First-principles data

| crystal | space group | system | theory | remark | result | observed |
|---|---|---|---|---|---|---|
| monoclinic Mg4S2SeTe | Pm | - | r2SCAN meta-GGA | - | mean Mg–neighbor distance (4 nearest neighbors) 2.573 angstrom | - |
| AgAuCdGeTe4 | I-4 | - | DFT (PBEsol) | - | maximum zone-centre vibrational frequency of the computational cell 203.9 cm^-1; excess enthalpy over a mechanical mixture of I-4 Ag2CdGeTe4 and I-4 Au2CdGeTe4 0.100 meV/atom | - |
| aluminum antimonide (AlSb) | - | (110) plane strained biaxially by +0.75% | PET-OMAD-S (machine-learned potential) | - | average volume per atom 29 Å3/atom | unstrained AlSb (F-43m): volume 28.86 Å³/atom (diffraction) |
| CsRb2Na3P2 | R-3m | - | PBEsol+D3(BJ) | - | calculated minimum direct band gap 0.504 eV | - |
| monoclinic CaFe2I6 | C2/m | - | r2SCAN meta-GGA | doubtful: it includes the strain energy of another functional's geometry | enthalpy of formation -1.0 eV per atom | - |
| rhombohedral Hg2Zn4S5Se | R3m | (0001) plane strained biaxially by -1% | DFT (PBEsol) | - | elastic strain energy 1.585 meV/atom; direction-averaged in-plane stress σip (positive for tension) -1.183 GPa | - |
| tetragonal Sr2Cu | I4/mmm | at the lattice parameters of Sr2Au | r2SCAN meta-GGA | - | calculated electronic band gap 0.0 eV | - |
| aluminum nitride (AlN) | - | [0001], [1-100] shear strain component = +2.25% | r2SCAN meta-GGA | - | elastic strain energy 2.031 meV/atom; stress in shear 2.788 GPa | - |
| BaRhCu2 | R3m | - | PET-MAD-S 1.6 (machine-learned potential) | - | bulk modulus B0 65 GPa | - |
| monoclinic Ga4Se3S | Cm | - | r2SCAN+D3(BJ) | without LO-TO splitting | highest Γ-point phonon frequency 329 cm^-1 | Ga4Se3S (alloy, P-6m2): highest zone-centre phonon 324.9 cm⁻¹ (300 K, Raman scattering) |
| Cs2ZnCl5 | P4/mmm | - | DFT (PBEsol) | - | enthalpy of formation -1.4 eV per atom | - |
| rhombohedral GaAlN2 | R-3m | - | r2SCAN meta-GGA | - | a 2.922 angstrom; c-axis lattice parameter 14.32 angstrom; D_calc 5.868 g/cc; mean nearest-neighbor separation 2.052 angstrom; distance from gallium to the closest atom in its first coordination shell 2.097 angstrom; distance from gallium to the furthest atom in its first coordination sphere 2.097 angstrom | - |
| Mg5SSe4 | Immm | - | PBEsol+D3(BJ) | - | calculated electronic band gap 1.8 eV | - |
| Ca2SiO4 | P21/m | - | TASK | - | electron effective mass 0.79 m_0 | - |
| monoclinic AgCuIn2Se2Te2 | C2 | - | r2SCAN meta-GGA | - | mean Se–neighbor distance (4 nearest neighbors) 2.602 angstrom | - |
| trigonal zinc iodide (ZnI2) | P-3m1 | at the lattice parameters of ZnAt2 | HSE06+BSE | - | binding energy Eb of the lowest-energy direct exciton 0.593 eV; index of refraction at 589 nm (excitons included) 2.510 | - |
| orthorhombic Sc2SnTe4 | Cmmm | - | HSE12 | - | calculated electronic band gap 0.0 eV | - |
| monoclinic Si3GeC6 | Cm | - | PET-MAD-S 1.6 (machine-learned potential) | without LO-TO splitting | highest Γ-point phonon frequency 981 cm^-1 | - |
| tetragonal Al2BP2As | I-4m2 | uniaxially strained by +2% along [100], zero transverse strain | r2SCAN meta-GGA | - | elastic strain energy 4.012 meV/atom; uniaxial stress (tension positive) 3.522 GPa | - |
| rhombohedral bismuth selenide | R-3m | -4.5% [0001] uniaxial strain | HSEsol | - | calculated electronic band gap 0.5 eV | unstrained Bi2Se3 (trigonal layered, R-3m): band gap 0.2 eV (optical measurement) |
| hexagonal Sc2SbSe | P-6m2 | - | PET-MAD-S 1.6 (machine-learned potential) | - | bulk modulus B0 76 GPa | - |
| orthorhombic TaW2MoSi8 | Pmmm | - | DFT (PBEsol) | without LO-TO splitting | highest Γ-point phonon frequency 437 cm^-1 | - |
| tetragonal Be2CdPbSe4 | I-4 | - | PET-OMat-S (machine-learned potential) | - | average volume per atom 24 Å3/atom | - |
| orthorhombic MnCo2Sn3 | Cmmm | (100) plane strained biaxially by -1% | r2SCAN meta-GGA | - | magnetization M 0.7 μ_B/atom | - |
| cubic TiPtSi | F-43m | (001) plane strained biaxially by +1% | r2SCAN meta-GGA | - | average volume per atom 17 Å3/atom | - |
| trigonal Ga6Se5S | P3m1 | pressure: 3 GPa | GW (G₀W₀@HSE06) | - | calculated minimum direct band gap 2.377 eV | - |
| Ga4BP5 | I-4m2 | - | DFT (PBEsol) | - | calculated minimum direct band gap 0.530 eV | - |
| trigonal Al3N2P | P3m1 | - | DFT-LDA | doubtful: it includes the strain energy of another functional's geometry | enthalpy of formation -1.1 eV per atom | - |
| GaAl3PAs3 | Pm | - | r2SCAN meta-GGA | - | calculated minimum direct band gap 1.756 eV | - |
| monoclinic BaZrSi2O7 | C2 | - | DFT (PBEsol) | - | electron effective mass 2.33 m_0 | - |
| tetragonal Zr5Co | P4/mmm | - | DFT (PBEsol) | - | C33 133.9 GPa; C44 47.42 GPa; νH 0.343; longitudinal wave speed cL in a polycrystal 4.784 km/s; shear sound speed (polycrystalline) 2.341 km/s; θD from elastic constants 289.0 K | - |
| 4H-tin disulfide | - | - | LDA (VWN) | - | calculated electronic band gap 1.1 eV | band gap 2.22 eV (4-layer polytype, optical absorption) |